CuC12N4H8Br2 (P-1): theory against experiment

Volume
- expt.: 12.29 Å³/atom (298 K, diffraction)
- calculated, r²SCAN+rVV10: 11.61 Å³/atom
- calculated, rVV10: 11.91 Å³/atom
- calculated, r²SCAN+D3(BJ): 11.74 Å³/atom